Calculated properties

HSE06@PBE gives AlInSe$_{3}$ [R$\bar{3}$] a calculated direct gap E$_{g}$,dir of 1.081 eV. PBE0 predicts that ordered BaZr$_{0.75}$Hf$_{0.25}$O$_{3}$ [P4/mmm] has a calculated direct gap E$_{g}$,dir of 5.726 eV. Measurements on GaSe (P63/mmc) find a smallest direct gap of 1.97 eV (powder, diffuse reflectance). LDA gives 2H β-GaSe (P63/mmc starting geometry) a calculated direct gap E$_{g}$,dir of 0.819 eV. HSE06@PBE predicts that HfO$_{6}$SnSr$_{2}$ [P4/mmm] (P = 2 GPa) has a calculated direct gap E$_{g}$,dir of 5.005 eV. LDA predicts that ordered In$_{0.25}$Ga$_{0.75}$Se$_{0.5}$S$_{0.5}$ [P3m1] has a calculated direct gap E$_{g}$,dir of 0.859 eV. revTPSS predicts that LaScSi2O7 [C2] has a calculated direct gap E$_{g}$,dir of 5.125 eV. As measured, Ga2AlN3 (alloy, P63mc) has a band gap of 4.09 eV (film, photoluminescence peak). HSE06@PBE predicts that Ga2AlN3 [P3m1] has a calculated direct gap E$_{g}$,dir of 3.769 eV. In the lab, unstrained AgI (P63mc) shows a band gap of 2.8 eV. GFN1-xTB (tight binding) predicts that NaCl-type AgI (biaxially strained by -0.8% in the (001) plane) has a calculated direct gap E$_{g}$,dir of 3.277 eV. HSE06 predicts that Br$_{4}$LiSb [P2/m] (P = 1 GPa) has a calculated direct gap E$_{g}$,dir of 2.673 eV. HSE06@PBE gives a sheet of WMoS2Te2 (+4.8% biaxial strain in its plane) a calculated direct gap E$_{g}$,dir of 1.129 eV. Experiment gives K2PdC2 (P-3m1) a smallest direct gap of 2.55 eV (powder, diffuse reflectance). GW (G0W0 from PBE) gives K2PdC2 [P-3m1] a calculated direct gap E$_{g}$,dir of 2.054 eV. HSE06 predicts that PSbSiZn [I2$_{1}$2$_{1}$2$_{1}$] has a calculated direct gap E$_{g}$,dir of 1.062 eV. r²SCAN gives a two-dimensional (2D) nanosheet of GeSc$_{2}$Te$_{4}$ (remark: doubtful: the gap is so narrow that the bands may be crossed or inverted) a calculated direct gap E$_{g}$,dir of 0.683 eV. In the lab, unstrained CaLa2S4 (Th3P4 type, I-43d) shows a band gap of 2.7 eV (powder). HSE06@PBE gives CaLa2S4 [I-42d] (-1% biaxial strain in the (001) plane) a calculated direct gap E$_{g}$,dir of 3.123 eV. PBEsol+D3 predicts that CCaO$_{3}$ [Pnma] has a calculated direct gap E$_{g}$,dir of 4.579 eV. In the lab, GaP0.5As0.5 (alloy, F-43m) shows a smallest direct gap of 2.04 eV (polycrystal, 1e+17 carriers per cm³, 300 K, electroreflectance). HSE06@PBE gives Ga2AsP [Cm] (+2% uniaxial strain along [001], other dimensions held) a calculated direct gap E$_{g}$,dir of 1.744 eV.